1. ZrSn3O8 (Immm): vdW-DF-C09 (remark: doubtful: it includes the strain energy of another functional's geometry) formation energy -2.16 eV per atom
2. titanium monosulfide (#109): SevenNet-0 (machine-learned potential) formation energy -1.39 eV per atom [measured: TiS (P63/mmc): formation enthalpy = -269.8 kJ/mol (thermochemical tables of Kubaschewski et al.)]
3. Ca4InPd (#15): rev-vdW-DF2 (remark: doubtful: it includes the strain energy of another functional's geometry) formation energy -0.44 eV per atom
4. KLaSSe (#160): PBEsol formation energy -1.86 eV per atom
5. CoNi5Pt (#160): LDA (remark: doubtful: it includes the strain energy of another functional's geometry) formation energy 0.07 eV per atom
6. CaF5Pd (#15): AM05 (remark: doubtful: it includes the strain energy of another functional's geometry) formation energy -2.36 eV per atom
7. Zr6N5 (C2/m): r²SCAN+SOC (remark: doubtful: it includes the strain energy of another functional's geometry) formation energy -1.80 eV per atom
8. V5IrGa2 (I4/mmm): mBEEF (remark: doubtful: it includes the strain energy of another functional's geometry) formation energy -0.28 eV per atom
9. TaTi2O6 (P-31m): r2SCAN formation energy -3.18 eV per atom
10. Sn2SSe3 (P2/m): LDA (remark: doubtful: it includes the strain energy of another functional's geometry) formation energy -0.37 eV per atom
11. CuAl2Se3I (Cm): rev-vdW-DF2 (remark: doubtful: it includes the strain energy of another functional's geometry) formation energy -0.75 eV per atom
12. Yb2CoNi3Si4 (C222): MACE-MPA-0 (machine-learned potential) formation energy -0.71 eV per atom
13. Ti4Ru3Ag (Fmmm): PBEsol formation energy -0.46 eV per atom
14. GaTi3Zn2 (#123): HSE06 (remark: doubtful: it includes the strain energy of another functional's geometry) formation energy -0.28 eV per atom
15. CaIn2Ni2 (#139): r2SCAN formation energy -0.23 eV per atom
16. Ge2MgSc2 (#127): LDA (remark: doubtful: it includes the strain energy of another functional's geometry) formation energy -0.75 eV per atom
17. CrMo (#227): PBEsol formation energy 0.09 eV per atom
18. In4P3As (P3m1): SOGGA (remark: doubtful: it includes the strain energy of another functional's geometry) formation energy -0.14 eV per atom
19. AuCoF6 (P-1), sheet, 1 layer: r²SCAN+rVV10 formation energy -1.59 eV per atom
20. Mg2YAg (F-43m): HSE06 (remark: doubtful: it includes the strain energy of another functional's geometry) formation energy -0.20 eV per atom
21. BrCl2RbSr (#127): HSE06 formation energy -2.34 eV per atom
22. ordered Hf0.75Ti0.25Te2 (#166), nanosheet, 1-layer-thick film: rev-vdW-DF2 formation energy -0.73 eV per atom
23. Cd3Hg2S3Se2 (#5): HSE06 formation energy -0.57 eV per atom
24. Cl6Rb3Rh (#164): rev-vdW-DF2 (remark: doubtful: it includes the strain energy of another functional's geometry) formation energy -1.59 eV per atom